Compound  Space group  System  Method  Remark  Result  measured
Ag2Se3  R-3m  -  r2SCAN+D3(BJ)-ATM+SOC  -  ΔH_f 0.04 eV atom⁻¹  -
tetragonal Mn2Fe3Pd2Ni3  P4/mmm, no. 123  -  DFT (PBEsol)  without LO-TO splitting  highest-frequency Γ mode without LO–TO splitting 282 1/cm  -
hexagonal W2Fe3Sb  P63/mmc, no. 194  -  DFT-LDA  -  total magnetic moment per atom 0.64 μB per atom  -
orthorhombic Li2ZnGeS4  Fmm2, no. 42  -  BEEF-vdW  doubtful: it includes the strain energy of another functional's geometry  relative energy vs. I-4 ordering 13.57 meV per atom  -
tetragonal IrPtNi3Al5  P4mm, no. 99  (001) biaxial strain, ε_∥ = +2.4%, ε_⊥ = 0  HSE06 hybrid DFT  -  electronic density of states near the Fermi level (within about 0.2 eV) 0.242 states/eV per atom  -
monoclinic TaAu6Ag  C2/m, no. 12  -  optPBE-vdW  -  ΔH_f -0.02 eV atom⁻¹  -
monoclinic ScInAl2N4  C2/m, no. 12  -  PET-OMat-S (machine-learned potential)  -  lowest zone-center optical phonon frequency (negative if imaginary) 162.2 1/cm  -
γ-glycine (C2H5NO2)  P31, no. 144  -  r2SCAN+D4  -  theoretical lowest direct band-gap energy E_dir 5.637 eV  optical gap = 4.86 eV (UV-vis transmission)
cubic MoPd12  Im-3, no. 204  -  PET-OMat-S (machine-learned potential)  -  G_H 46.13 GPa; polycrystalline Young's modulus (Hill) 125.8 GPa; C11 231.1 GPa; C12 115.8 GPa; C44 39.74 GPa; Poisson's ratio (Hill) 0.364  -
rhombohedral NbSnPtTe6  R3, no. 146  -  DFT-LDA  doubtful  electronic density of states near the Fermi level (within about 0.2 eV) 0.503 states/eV per atom  -
Al4As3Sb  I-42m  -  WC  -  relative energy vs. P-4m2 ordering -1.748 meV per atom  -
trigonal NbW3S7Se  P3m1, no. 156  under an applied pressure of 1 GPa  r2SCAN+rVV10  -  electronic density of states near the Fermi level (within about 0.4 eV) 0.200 states/eV per atom  -
Hg2Cd3Te5  R3m  on the lattice of Hg2Zn3Te5  DFT (PBEsol)  -  theoretical lowest direct band-gap energy E_dir 0.203 eV  -
hexagonal Ti3Co3GeSi2  P-6, no. 174  -  SevenNet-0 (machine-learned potential)  -  K_0 167 GPa  -
BaFeSb2O6  R3  -  HSE12s  -  largest local spin magnetic moment μ_spin 3.696 μB  -
Ga4Al3P6As  R3m  -  PET-OMat-S (machine-learned potential)  -  atomic volume 21.2 Å3/atom  -